Simulation summary

[DFT-PBE] ZrHfSiGeTe8, 2D form, uniaxial Δa/a_0 = +2%, with a the shortest lattice vector: transverse strain in the plane = -0.193 %
[DFT-PBE] W3NbCN3 [Cm]: shortest distance from Nb to its first shell of neighbours = 2.200 Å, longest distance from Nb to its first shell of neighbours = 2.227 Å
[MACE-MPA-0 (machine-learned potential)] GaBP2 [P-4m2]: lowest optical phonon at the zone centre (negative if imaginary) = 149.7 cm⁻¹
[MACE-MPA-0 (machine-learned potential)] CaSrSb4O12 [P-31m]: elastic constant C44 = 38.07 GPa
[DFT-r2SCAN] calcite-type gallium orthoborate: volume = 8.6 Å³ per atom; vs measured: volume 8.53 Å³/atom (100 K, diffraction)
[PET-OMAD-S (machine-learned potential)] Bi4Pd4CaBa [I4/mmm]: volume = 25.4 Å³ per atom
[DFT-PBEsol] rosiaite-type calcium metaantimonate, +2.25% axial strain along [1-100] at fixed cross-section: mean distance to the nearest neighbour = 2.054 Å, shortest distance from Ca to its first shell of neighbours = 2.403 Å, longest distance from Ca to its first shell of neighbours = 2.431 Å
[DFT-PBEsol] CsCl-type nickel beryllide: density = 6.514 g/cm³, mean distance to the nearest neighbour = 2.238 Å, lattice constant a = 2.584 Å, mean distance from the Be site to its 8 nearest neighbours = 2.238 Å; vs measured: density 6.25 g/cm³ (B2), a = 2.616 Å (CsCl type)
[GFN1-xTB (tight binding)] Ru3TaO8 [Cmmm] (remark: doubtful: it relaxed to a cell whose proportions differ from the given one's by over 8%): bulk modulus = 157 GPa
[DFT-PBEsol] HfTi4N5 [C2/m]: density of states within about 0.2 eV of the Fermi level = 0.401 states/eV per atom
[DFT-PBE] Cd3AlGaSnO8 [Cm], +1% biaxial strain in the (010) plane: longest distance from Al to its first shell of neighbours = 1.944 Å, strain normal to the (010) plane = -1.042 %
[MACE-MPA-0 (machine-learned potential)] In2GaAs3 [P3m1]: volume = 27.8 Å³ per atom